DFT results

| compound | symmetry | system | experiment | theory | V/N [Å3/atom] |
|---|---|---|---|---|---|
| zinc-blende GaN | - | - | GaN (P63mc): volume 11.52 Å³/atom (diffraction) | GFN1-xTB (tight binding) | 12.9 |
| β-Si₃N₄ | P6₃/m | biaxially strained by -2.25% in the (101̄0) plane | unstrained Si3N4 (P63/m): volume 10.40 Å³/atom (295 K, diffraction) | PET-OMAD-S (machine-learned potential) | 10.2 |
| V2W2CN3 | Pmm2 | - | - | PW91 | 9.7 |
| Sr2ZrTiO6 | P4/mmm | - | - | rigid-ion Morse (force field) | 13.2 |
| ordered Ga₀.₆₂₅Al₀.₃₇₅N | Cm | Cm configuration, 58% heteroatomic pairs | - | PET-MAD-S 1.6 (machine-learned potential) | 11.0 |
| Ba₂LaTaO₆ | C2/m | biaxially strained by +2% in the (001) plane | - | PW91 | 16.9 |
| CsCl-type CsBr | Pm-3m | - | - | DFT-PBEsol | 38.0 |
| Co2Pt3PdNi2 | Pmm2 | -3% biaxial strain in the (100) plane | - | MACE-MPA-0 (machine-learned potential) | 13.2 |
| HfTi2SiO8 | Pmm2 | - | - | MACE-MPA-0 (machine-learned potential) | 11.7 |
| bcc Sb | - | - | Sb (R-3m): volume 29.99 Å³/atom (78 K, diffraction) | CHGNet 0.3.0 (machine-learned potential) | 27.4 |
| Ga₄As₃Bi | Pmm2 | biaxially strained by -0.75% in the (001) plane | - | DFT-PBEsol | 24.5 |
| Na₂PtH₄ | I4/mmm | - | volume 13.49 Å³/atom (diffraction) | MACE-MPA-0 (machine-learned potential) | 13.5 |